tetragonal Mn-Ni-Pt compound MnNi₃Pt (I4mm, tetragonal) | HSEsol (remark: not the ground state) | electronic DOS in a window of about ±0.2 eV centered on the Fermi energy 0.219 states/eV per atom | spin polarization near the Fermi level -4.92 % | maximum spin magnetic moment on a single atom 3.896 μ_B
orthorhombic Cr-Ni-Ag-Au compound Cr₂Ni₂AgAu₃ (Fmmm, orthorhombic), on the lattice of Cr2Pd2AgAu3 | HSE06 | computed band gap 0.00 eV
cubic Ta-Cu compound TaCu (Pm-3m, cubic) | r2SCAN | V/N 14.9 Å³/atom
trigonal calcium bismuth fluoride CaBiF₆ (P3, trigonal) | PBEsol | ΔE vs. R-3 order 15.33 meV atom⁻¹
ZrNbC2 (P-3m1) | HSEsol | electronic DOS in a window of about ±0.4 eV centered on the Fermi energy 0.209 states/eV per atom | shear modulus (VRH average) 221.8 GPa | Young's modulus E in the Hill approximation 531.3 GPa | elastic stiffness coefficient c11 579.9 GPa | elastic stiffness coefficient c12 133.2 GPa | elastic stiffness coefficient c13 164.4 GPa [experimental value: Zr0.5Nb0.5C (alloy, Fm-3m): Young's modulus = 451 GPa (before irradiation)]
trigonal Ti-W-Co compound TiW₃Co₈ (P3m1, trigonal) | PBEsol | density ρ 12.77 g/cm3 | average nearest-neighbor distance 2.423 Å | lattice parameter along the a axis 4.618 Å | c 7.538 Å | average distance from the W site to its 16 nearest neighbors 2.736 Å
monoclinic rubidium nickel selenide RbNiSe₂ (C2/c, monoclinic) | PBEsol | computed band gap 0.00 eV
tetragonal calcium lanthanum selenide CaLaSe₂ (P4/mmm, tetragonal) | PET-MAD-S 1.6 (machine-learned potential) | V/N 27.4 Å³/atom
trigonal Ag-Li-La-Bi compound AgLi₂LaBi₂ (P-3m1, trigonal) | r2SCAN | elastic stiffness coefficient c13 26.81 GPa | elastic stiffness coefficient c33 80.76 GPa | elastic stiffness coefficient c44 15.47 GPa | Poisson's ratio (Hill) 0.356 | longitudinal sound speed in the polycrystalline material 2.907 km/s | polycrystalline transverse sound velocity 1.373 km/s
tetragonal Ni-Pt compound NiPt₅ (P4/mmm, tetragonal) | MACE-MPA-0 (machine-learned potential) | V/N 15.0 Å³/atom
monoclinic As₂SO₂ (C2, monoclinic), +1.5% biaxial strain in the (001) plane | HSE06+BSE | binding energy of the first direct exciton 0.775 eV | optical gap (lowest bright exciton) 3.262 eV | refractive index at 589 nm including excitonic effects 2.399
tetragonal V-Pt-Pd compound V₄Pt₅Pd (P4/mmm, tetragonal) | r2SCAN+SOC | electronic DOS in a window of about ±0.2 eV centered on the Fermi energy 0.680 states/eV per atom
moganite (SiO₂), -3% uniaxial strain along [100] | PBEsol | E(ε) − E(0) 3.100 meV atom⁻¹ | uniaxial stress (tension positive) -2.202 GPa
tetragonal Ra₂Sr₂SiGe (P-4m2, tetragonal) | HSE12s | computed lowest direct band-gap energy E_dir 0.335 eV
monoclinic strontium iron copper oxide Sr₂FeCuO₄ (C2/m, monoclinic), at 1.5 GPa | r2SCAN+rVV10 | total magnetic moment per atom 0.00 μ_B/atom
rhombohedral Ir₄As₄Te₃Se (R3, rhombohedral) | r2SCAN | harmonic mean of the directional hole effective masses 0.354 mₑ
trigonal Mo₂STe₃ (P3m1, trigonal) | LDA | V/N 22.3 Å³/atom
monoclinic C₂F₃N (P2₁/c, monoclinic), at 1.5 GPa | DD-PBE0 | computed lowest direct band-gap energy E_dir 11.94 eV
tetragonal ZrNH (P4₂/mmc, tetragonal) | OFR2 | electronic DOS in a window of about ±0.4 eV centered on the Fermi energy 0.121 states/eV per atom | ΔE vs. F-43m order 251.3 meV atom⁻¹
tetragonal chromium boride Cr₂B (I4/mcm, tetragonal) | MACE-MPA-0 (machine-learned potential) | V/N 9.4 Å³/atom [experimental value: volume = 9.67 Å³/atom (diffraction)]
tetragonal niobium tantalum germanide NbTaGe (I4/mmm, tetragonal) | PBEsol | V/N 17.0 Å³/atom
rhombohedral Ge₃Pb₃C₄ (R3m, rhombohedral) | r2SCAN | electronic DOS in a window of about ±0.2 eV centered on the Fermi energy 0.307 states/eV per atom
trigonal GeSb₄Se₇ (P-3m1, trigonal) | HSE06 | computed band gap 0.37 eV
Bi3GaS3Te3 (Pm), +1.2% biaxial strain in the (001) plane | rev-vdW-DF2 | optical absorption threshold at 10 per micron 1.373 eV | reflectance at 589 nm 53.62 % | refractive index at 589 nm 5.153 | extinction coefficient at 589 nm 2.565 | refractive index at 193 nm 1.138 | extinction coefficient at 193 nm 1.362